{"formula": "rhombohedral BiNa₂Cs", "sg": "R-3m, #166", "xc": "r2SCAN", "formation energy [eV atom⁻¹]": -0.50}
{"formula": "cubic AlNiCoNb", "sg": "F-43m, #216", "case": "-1.5% (001) biaxial strain", "xc": "PBEsol", "calculated bandgap [eV]": 0.00}
{"formula": "tetragonal Bi₃Mg₄Cs", "sg": "P4/mmm, #123", "xc": "PET-OMat-S (machine-learned potential)", "volume per atom [A^3/atom]": 34.9}
{"formula": "hexagonal As₂O₃", "sg": "P6₃mc, #186", "case": "external pressure of 12 GPa", "experimental value": "As2O3 (P21/c) at ambient pressure: volume = 15.30 Å³/atom (diffraction)", "xc": "PBEsol", "volume per atom [A^3/atom]": 10.3}
{"formula": "rhombohedral ZnRh₄Sc₃", "sg": "R-3m, #166", "xc": "AM05", "D(E) averaged from about 0.2 eV below to about 0.2 eV above EF [states/eV per atom]": 0.298}
{"formula": "Mg2OsGa3", "sg": "R-3m", "xc": "SevenNet-l3i5 (machine-learned potential)", "volume per atom [A^3/atom]": 16.8}
{"formula": "rhombohedral GaTi₂C", "sg": "R3m, #160", "xc": "SevenNet-0 (machine-learned potential)", "volume per atom [A^3/atom]": 13.8}
{"formula": "YGaH6", "sg": "Fm-3m", "xc": "AK13", "calculated lowest direct band-gap energy E_dir [eV]": 4.579}